When PdTe2 (P-3m1) is measured, the volume is 23.90 Å³/atom (113 K, diffraction). We ran DFT-LDA on PdTe2 (Pa-3) and found that its atomic volume is 23.2 Å³/atom.

When LiIn2 (P-3m1) is calculated with PET-OMat-S (machine-learned potential), the atomic volume is 23.5 Å³/atom.

Experiment gives KTe2O6 (C2/m) a volume of 14.34 Å³/atom (diffraction). When KTe2O6 (Fd-3m) is calculated with r2SCAN meta-GGA, the atomic volume is 15.5 Å³/atom.

When Ga2S2Te (I41md) is calculated with PET-OMat-S+D3(BJ) (machine-learned potential), the atomic volume is 25.0 Å³/atom.

When CaCd2S3 (Cmmm) is calculated with PET-MAD-S 1.6 (machine-learned potential), the atomic volume is 24.3 Å³/atom.

We ran GGA-PBEsol on RbNaO (P4/nmm) and found that its atomic volume is 22.4 Å³/atom.

When Pb2HfNbO6 (P4/mmm) is calculated with MACE-MPA-0 (machine-learned potential), the atomic volume is 14.1 Å³/atom.

We ran Stillinger-Weber (force field) on Zn5S3Te2 (C2) (+2% uniaxial strain along [010]) and found that its atomic volume is 23.5 Å³/atom.

When CuGaSe2 (I-42d) at ambient pressure is measured, the volume is 21.76 Å³/atom (293 K, diffraction). We ran GGA-PBE on chalcopyrite CuGaSe2 (under an applied pressure of 2 GPa) and found that its atomic volume is 21.9 Å³/atom.

We ran GGA-PBEsol on ordered PtNiGe0.5Si1.5 (Pm) (uniaxial strain ∥ [010]: +1.5%) and found that its atomic volume is 13.7 Å³/atom.

We ran SevenNet-l3i5+D3(BJ) (machine-learned potential) on tetragonal SrHfO3 and found that its atomic volume is 13.7 Å³/atom.

When LaAgO2 (R-3m) (uniaxial strain ∥ [0001]: -1%) is calculated with GGA-PBEsol, the atomic volume is 18.8 Å³/atom.

We ran GGA-PBEsol on LaY3Pt4Bi4 (Cm) (-1.2% isotropic strain within the (001) plane) and found that its atomic volume is 24.8 Å³/atom.

We ran DFT-LDA on TaNb5Bi6 (Cm) and found that its atomic volume is 22.0 Å³/atom.

We ran DFT-LDA on Sc2PCl (Fmmm) (under an applied pressure of 6 GPa) and found that its atomic volume is 17.2 Å³/atom.

When unstrained HfN (Fm-3m) is measured, the volume is 11.53 Å³/atom (diffraction). We ran GGA-PBE on delta-HfN (+0.75% isotropic strain within the (001) plane) and found that its atomic volume is 11.9 Å³/atom.